DFT results

* SnRuSr2O6 (P4/mmm, No. 123), at 8 GPa: SCAN (remark: not the ground state) electronic density of states near the Fermi level (within about 0.2 eV) 0.172 states/eV per atom
* hcp Fe (P63/mmc): PBEsol+SOC electronic density of states near the Fermi level (within about 0.2 eV) 1.175 states/eV per atom, mean magnitude of the group velocity on the Fermi surface 3.712 10⁵ m/s
* NbTiBa2O6 (P4/mmm, No. 123), on the lattice of Sr2TiNbO6: GGA-PBEsol electronic density of states near the Fermi level (within about 0.2 eV) 0.186 states/eV per atom
* PtCu2Al3 (Fmm2), at 4.5 GPa: optB88-vdW electronic density of states near the Fermi level (within about 0.2 eV) 0.341 states/eV per atom
* Au2Ag (Immm, No. 71), -3% biaxial strain in the (001) plane: DFT-LDA electronic density of states near the Fermi level (within about 0.2 eV) 0.262 states/eV per atom, mean magnitude of the group velocity on the Fermi surface 12.39 10⁵ m/s, strain energy 20.09 meV per atom, average in-plane stress (tensile positive) -6.230 GPa
* Ni2PdPt3Co2 (Pmm2, No. 25), -3% biaxial strain in the (100) plane: revTPSS electronic density of states near the Fermi level (within about 0.2 eV) 1.122 states/eV per atom, spin polarization near the Fermi level -59.78 %, maximum spin magnetic moment on a single atom 1.966 μ_B
* Rh3Mo2 (P-3m1, No. 164), at 15 GPa: WC electronic density of states near the Fermi level (within about 0.2 eV) 1.237 states/eV per atom
* RuMoN (I-4m2, No. 119), at 12 GPa: r²SCAN+rVV10 electronic density of states near the Fermi level (within about 0.2 eV) 0.767 states/eV per atom
* rutile CrO2 (P4_2/mnm, No. 136), -2.4% biaxial strain in the (110) plane: GGA-PBE electronic density of states near the Fermi level (within about 0.2 eV) 0.230 states/eV per atom, spin polarization near the Fermi level 100 %, maximum spin magnetic moment on a single atom 2.237 μ_B
* TiZrEu2O6 (P4/mmm, No. 123): GGA-PBEsol (remark: doubtful) electronic density of states near the Fermi level (within about 0.2 eV) 0.553 states/eV per atom, spin polarization near the Fermi level 79.36 %
* B1 HfN: GGA-PBEsol electronic density of states near the Fermi level (within about 0.2 eV) 0.294 states/eV per atom, mean magnitude of the group velocity on the Fermi surface 11.17 10⁵ m/s
* Re3B (Cmcm, No. 63), -1% biaxial strain in the (001) plane: r2SCAN meta-GGA electronic density of states near the Fermi level (within about 0.2 eV) 0.545 states/eV per atom, strain energy 4.544 meV per atom, average in-plane stress (tensile positive) -5.955 GPa
* L12 Tl3La: GGA-PBE electronic density of states near the Fermi level (within about 0.2 eV) 0.585 states/eV per atom, mean magnitude of the group velocity on the Fermi surface 5.872 10⁵ m/s, ħω_p (directional average) 5.372 eV, bulk resistivity × MFP, directional mean 13.26 10⁻¹⁶ Ω m²
* PdHfGe (P4/nmm, No. 129): r2SCAN meta-GGA electronic density of states near the Fermi level (within about 0.2 eV) 0.683 states/eV per atom
* Ti2ZrHfSi4 (Pmmm, No. 47), at 3 GPa: r2SCAN meta-GGA electronic density of states near the Fermi level (within about 0.2 eV) 0.469 states/eV per atom
* NaCl-type ScP, at 16 GPa: rSCAN electronic density of states near the Fermi level (within about 0.2 eV) 0.111 states/eV per atom
* Co (Fm-3m): GGA-PBE electronic density of states near the Fermi level (within about 0.2 eV) 1.126 states/eV per atom, mean magnitude of the group velocity on the Fermi surface 3.829 10⁵ m/s, spin polarization near the Fermi level -73.61 %, maximum spin magnetic moment on a single atom 1.694 μ_B [lab value: Co (cubic close-packed (fcc), nanocrystalline, Fm-3m): ordered moment 1.8 μB (film, 21.6 nm, for Co, 300 K, SQUID magnetometry)]
* MgCu2-type Al2Sc: GGA-PBEsol electronic density of states near the Fermi level (within about 0.2 eV) 0.606 states/eV per atom, temperature of fusion (T_fus) 1634 K [lab value: melting point 1693 K]
* Pt3Ru7 (Amm2, No. 38), +1.2% uniaxial strain along [001]: DFT-LDA electronic density of states near the Fermi level (within about 0.2 eV) 1.023 states/eV per atom
* Pt2PdIrSi4 (Pm), on the lattice of Pt2PdNiSi4: GGA-PBE electronic density of states near the Fermi level (within about 0.2 eV) 0.236 states/eV per atom
* ReFeAs (P-62m): r2SCAN meta-GGA electronic density of states near the Fermi level (within about 0.2 eV) 0.559 states/eV per atom, spin polarization near the Fermi level 8.46 %, maximum spin magnetic moment on a single atom 1.525 μ_B
* RuBr3 (P6_3/mcm, No. 193): r²SCAN+D3(BJ) electronic density of states near the Fermi level (within about 0.2 eV) 0.699 states/eV per atom
* NbCrCSi (R3m, No. 160): GGA-PBE electronic density of states near the Fermi level (within about 0.2 eV) 0.675 states/eV per atom, mean magnitude of the group velocity on the Fermi surface 3.001 10⁵ m/s, spin polarization near the Fermi level 4.51 %, maximum spin magnetic moment on a single atom 1.802 μ_B
* L12 AuCu3 (Pm-3m), +1.6% biaxial strain in the (001) plane: GGA-PBEsol electronic density of states near the Fermi level (within about 0.2 eV) 0.283 states/eV per atom, strain energy 2.254 meV per atom, average in-plane stress (tensile positive) 1.901 GPa
* fluorite-type Al2Au, on the lattice of AuGa2: GGA-PBE electronic density of states near the Fermi level (within about 0.2 eV) 0.310 states/eV per atom, mean magnitude of the group velocity on the Fermi surface 10.84 10⁵ m/s
* ReSnS4 (P2/m, No. 10), at 2 GPa: r²SCAN+rVV10 (remark: doubtful: the average over energy may be far from the value at the Fermi level itself, and can even change the other way) electronic density of states near the Fermi level (within about 0.2 eV) 0.602 states/eV per atom
* Ga2S2Te (I4/mmm, No. 139): GGA-PBEsol electronic density of states near the Fermi level (within about 0.2 eV) 0.691 states/eV per atom
* TaScN2 (P6_3/mmc, No. 194), +0.75% shear strain between [11-20] and [0001]: revTPSS electronic density of states near the Fermi level (within about 0.2 eV) 0.015 states/eV per atom
* AlCoRuTa (P4mm, No. 99), at 6 GPa: r2SCAN meta-GGA electronic density of states near the Fermi level (within about 0.2 eV) 0.506 states/eV per atom, mean magnitude of the group velocity on the Fermi surface 3.533 10⁵ m/s
* CoMnTl2Br6 (P-3m1, No. 164), +1.5% biaxial strain in the (0001) plane: GGA-PBEsol electronic density of states near the Fermi level (within about 0.2 eV) 0.735 states/eV per atom, spin polarization near the Fermi level -69.18 %, maximum spin magnetic moment on a single atom 4.325 μ_B
* VTiSr2O6 (P4/mmm, No. 123): DFT-LDA electronic density of states near the Fermi level (within about 0.2 eV) 0.264 states/eV per atom, spin polarization near the Fermi level 30.41 %, maximum spin magnetic moment on a single atom 0.444 μ_B
* Hf2SiGe (Pmmm, No. 47): GGA-PBE electronic density of states near the Fermi level (within about 0.2 eV) 0.456 states/eV per atom